Computed values

According to HSE06, a Te-on-S substitution (6-fold site) in BaMg2S3 (Immm) (1-in-27 replacement) has a calculated width of the largest electronic gap close to EF of 2.751 eV and a calculated highest occupied to lowest unoccupied eigenvalue gap of 2.751 eV.

According to HSE06, a C-on-As substitution (site 2 of 5) in Ga4Al2As5Sb (P1) (1-in-10 replacement) has a calculated width of the largest electronic gap close to EF of 0.820 eV and a calculated highest occupied to lowest unoccupied eigenvalue gap of 0.000 eV.

At the GAM level, spinel nickel germanate shows a calculated width of the largest electronic gap close to EF of 0.652 eV and a calculated highest occupied to lowest unoccupied eigenvalue gap of 0.652 eV.

At the LDA level, a neutral P antisite on the In site in InGa2AlP4 (Pmm2) (32-atom supercell) shows a calculated width of the largest electronic gap close to EF of 0.280 eV.

At the HSE06 level, a Hf-on-Ti substitution in TiSiC2 (Pmc2_1) (1-in-8 replacement) shows a calculated width of the largest electronic gap close to EF of 1.322 eV and a calculated highest occupied to lowest unoccupied eigenvalue gap of 1.322 eV.

At the PBEsol level, a Bi-on-Hf substitution in distorted perovskite calcium hafnium sulfide (1-in-8 replacement) shows a calculated width of the largest electronic gap close to EF of 1.387 eV and a calculated highest occupied to lowest unoccupied eigenvalue gap of 0.000 eV.

According to rev-vdW-DF2, a Ba-on-Rb substitution in Rb2TeO2F4 (I4/m) (1-in-8 replacement) has a calculated width of the largest electronic gap close to EF of 2.971 eV and a calculated highest occupied to lowest unoccupied eigenvalue gap of 0.000 eV.

According to HSE06, Ag substituting for Sr in Sr3CaSe4 (Pm-3m) (1 in 12) (remark: doubtful: the moment doesn't fit the electron count, so bands are partly filled on this k-mesh) has a calculated width of the largest electronic gap close to EF of 2.622 eV, a calculated highest occupied to lowest unoccupied eigenvalue gap of 0.000 eV, a net spin magnetisation per cell of 0.524 μ_B and a maximum local spin moment of 0.081 μ_B.

At the RS-DDH level, a neutral I vacancy (next to 2 Ga and 1 Y) in YGaI4 (C2/m) (36-atom supercell) (remark: doubtful: the k-mesh, or the interpolation on it, may be too coarse) shows a calculated width of the largest electronic gap close to EF of 1.812 eV.

At the HSE06 level, an Al-on-Zn substitution (site 1 of 3) in Cd3Zn3STe5 (P1) (1-in-6 replacement) shows a calculated width of the largest electronic gap close to EF of 1.417 eV and a calculated highest occupied to lowest unoccupied eigenvalue gap of 0.000 eV.

According to PBEsol, a Pd-on-Ge substitution in monoclinic indium germanate (1-in-6 replacement) has a calculated width of the largest electronic gap close to EF of 0.489 eV and a calculated highest occupied to lowest unoccupied eigenvalue gap of 0.489 eV. As measured, undoped In2Ge2O7 (C2/m) has a band gap of 4.43 eV.

At the GW (G₀W₀@r²SCAN) level, P substituting for O in scheelite-type CaMoO4 (I41/a) (1 in 16) shows a calculated width of the largest electronic gap close to EF of 2.191 eV and a calculated highest occupied to lowest unoccupied eigenvalue gap of 2.191 eV. Experiment gives undoped CaMoO4 (tetragonal scheelite, I41/a) a band gap of 4.5 eV (single crystal, optical absorption).

According to HSE06, Br substituting for O (next to 1 Cr) in In2CrTeO8 (Cmmm) (1 in 16) (remark: doubtful: the cell isn't fully relaxed) has a calculated width of the largest electronic gap close to EF of 1.623 eV, a calculated highest occupied to lowest unoccupied eigenvalue gap of 1.623 eV, a net spin magnetisation per cell of 5 μ_B and a maximum local spin moment of 2.466 μ_B.

At the r²SCAN level, a neutral F vacancy in sodium hexafluorostannate (Na2SnF6) (P-31m) (27-atom supercell) shows a calculated width of the largest electronic gap close to EF of 3.324 eV and a calculated highest occupied to lowest unoccupied eigenvalue gap of 1.182 eV.

At the DD-r²SCANH level, a Mg-on-Au substitution (site 2 of 2) in cesium tetrafluoroaurate (CsAuF4) (C2/m) (1-in-4 replacement) shows a calculated width of the largest electronic gap close to EF of 5.077 eV, a calculated highest occupied to lowest unoccupied eigenvalue gap of 2.303 eV, a net spin magnetisation per cell of 1 μ_B and a maximum local spin moment of 0.276 μ_B.

At the HSE06 level, an As-on-Te substitution (next to 5 Ba and 1 Sr) in Ba4SrTe5 (Fmmm) (1-in-15 replacement) shows a calculated width of the largest electronic gap close to EF of 1.837 eV and a calculated highest occupied to lowest unoccupied eigenvalue gap of 0.000 eV.

According to DD-PBE0, Ga2AlP3 (Pm) has a calculated width of the largest electronic gap close to EF of 2.209 eV and a calculated highest occupied to lowest unoccupied eigenvalue gap of 2.209 eV.

At the r²SCANh level, V substituting for Si in Si2CN4 (Pc) (1 in 8) shows a calculated width of the largest electronic gap close to EF of 1.866 eV, a calculated highest occupied to lowest unoccupied eigenvalue gap of 1.866 eV, a net spin magnetisation per cell of 1 μ_B and a maximum local spin moment of 0.971 μ_B.

At the HSE06 level, a Sb-on-Cd substitution (site 5 of 5) in Cd5ZnSe5Te (Pmm2) (1-in-10 replacement) shows a calculated width of the largest electronic gap close to EF of 1.160 eV and a calculated highest occupied to lowest unoccupied eigenvalue gap of 0.000 eV.

At the LDA level, a Bi-on-Sn substitution in a sheet of SnGeSe4 (1-in-4 replacement) shows a calculated width of the largest electronic gap close to EF of 0.399 eV and a calculated highest occupied to lowest unoccupied eigenvalue gap of 0.000 eV.

According to HSE06+D3(BJ), WMo3Se5Te3 (Pm) has a calculated width of the largest electronic gap close to EF of 0.941 eV and a calculated highest occupied to lowest unoccupied eigenvalue gap of 0.941 eV.

According to HSE06, an Al-on-Ge substitution in Li2MgGeS4 (I-4) (1-in-5 replacement) has a calculated width of the largest electronic gap close to EF of 3.782 eV, a calculated highest occupied to lowest unoccupied eigenvalue gap of 0.000 eV, a net spin magnetisation per cell of 1 μ_B and a maximum local spin moment of 0.133 μ_B.

At the HSE06 level, a Cl-on-Se substitution (site 2 of 5) in Cd4Zn4S3Se5 (P3m1) (1-in-15 replacement) shows a calculated width of the largest electronic gap close to EF of 1.254 eV and a calculated highest occupied to lowest unoccupied eigenvalue gap of 0.000 eV.

At the PBEsol+D3 level, Bi substituting for Sn (site 2 of 2) in MgHgSn2P4 (I-4) (1 in 8) shows a calculated width of the largest electronic gap close to EF of 0.208 eV and a calculated highest occupied to lowest unoccupied eigenvalue gap of 0.000 eV.

According to DD-RSH-CAM+SOC, Ca4MgSe5 (R-3m) has a calculated width of the largest electronic gap close to EF of 3.462 eV and a calculated highest occupied to lowest unoccupied eigenvalue gap of 3.462 eV.

At the LDA level, neutral Ar at an interstitial site in K3BP2 (C2/c) (24-atom supercell) shows a calculated width of the largest electronic gap close to EF of 1.393 eV and a calculated highest occupied to lowest unoccupied eigenvalue gap of 1.393 eV.

According to B3LYP, LiSrBi (Pnma) has a calculated width of the largest electronic gap close to EF of 1.629 eV and a calculated highest occupied to lowest unoccupied eigenvalue gap of 1.629 eV.

At the LDA level, Cs2As3 (Fmmm) shows a calculated width of the largest electronic gap close to EF of 0.311 eV and a calculated highest occupied to lowest unoccupied eigenvalue gap of 0.311 eV.

At the HSE06 level, Lu substituting for Ti in anatase TiO2 (I41/amd) (1 in 10) shows a calculated width of the largest electronic gap close to EF of 3.052 eV, a calculated highest occupied to lowest unoccupied eigenvalue gap of 0.000 eV, a net spin magnetisation per cell of 0.988 μ_B and a maximum local spin moment of 0.162 μ_B. Measurements on undoped TiO2 (anatase, I41/amd) find a band gap of 3.2 eV.

According to HSE06, MgCd2ZnTe4 (P1) has a calculated width of the largest electronic gap close to EF of 2.095 eV and a calculated highest occupied to lowest unoccupied eigenvalue gap of 2.095 eV.

At the HSE06 level, SiN2 (Pa-3) shows a calculated width of the largest electronic gap close to EF of 6.734 eV and a calculated highest occupied to lowest unoccupied eigenvalue gap of 6.734 eV.

According to HSE06, a Hf-on-W substitution in tungsten trioxide (WO3) (P4/nmm) (25% Hf doping) (remark: doubtful: the cells may be in different spin or electronic states, so their differences needn't come from the stated change) has a calculated width of the largest electronic gap close to EF of 2.181 eV. In the lab, undoped WO3 (P21/c) shows a band gap of 2.7 eV.